First-principles data

SevenNet-l3i5 (machine-learned potential) run on CePdIn2 [Cmcm] finished: volume = 23.4 Å³ per atom
PET-OMat-S (machine-learned potential) run on tetragonal FeYB [P4/nmm], P = 4 GPa finished: volume = 15.2 Å³ per atom
TPSS run on trigonal BeCd7S6Se2 [P3m1] finished: hole mass (harmonic mean over directions) = 0.445 m_e
HSE06+D3 run on trigonal SnHf2SSe5 [P3m1] finished: computed smallest direct gap = 1.824 eV, hole mass (harmonic mean over directions) = 0.291 m_e
PET-OMAD-S (machine-learned potential) run on monoclinic GaZnAgS3 [Cm] finished: lowest optical phonon at the zone centre (negative if imaginary) = 47.54 cm⁻¹
r²SCAN run on Pt5InGe [P4/mmm] finished: lattice constant a = 3.991 Å, lattice constant c = 7.184 Å, density = 16.88 g/cm³, mean distance to the nearest neighbour = 2.604 Å, shortest distance from In to its first shell of neighbours = 2.822 Å, longest distance from In to its first shell of neighbours = 2.867 Å
LDA run on cubic Al3Np [Pm-3m] (remark: not the ground state) finished: lowest optical phonon at the zone centre (negative if imaginary) = 191.5 cm⁻¹
HSE06 run on NbZrSTe3 [P3m1] finished: computed band gap = 0.00 eV
BLYP run on MgScAlHfO6 [R3], on the lattice of MgAlGaHfO6 (remark: doubtful) finished: hole mass (harmonic mean over directions) = 1.284 m_e
r2SCAN+D3(BJ) run on CuRhI6 [C2/m] finished: volume = 32.3 Å³ per atom
PBEsol run on hexagonal Cu3DyB2 [P6/mmm] finished: formation energy = 0.02 eV per atom
HSE06 run on trigonal barium titanium sulfide (BaTiS3) [P3m1] finished: computed smallest direct gap = 1.615 eV; vs expt.: BaTiS3 (quasi-1D hexagonal, P63cm): band gap 0.28 eV (optical absorption)
MACE-MPA-0+D3(BJ) (machine-learned potential) run on RbGaHf2O6 [P4/mmm], +3% biaxial strain in the (110) plane finished: volume = 15.2 Å³ per atom
PBEsol+SOC run on tetragonal NbPSe [P4/nmm] finished: computed band gap = 0.00 eV
M06-SX run on orthorhombic SnLa3Mg2 [Cmmm], +2.4% strain applied along the [010] axis finished: density of states within about 0.2 eV of the Fermi level = 0.589 states/eV per atom
HSE06 run on corundum-type indium(III) sulfide, [11-20], [1-100] shear strain component = +3.6% finished: computed band gap = 1.45 eV; vs expt.: unstrained In2S3 (β, I41/amd): band gap 2.0 eV (direct)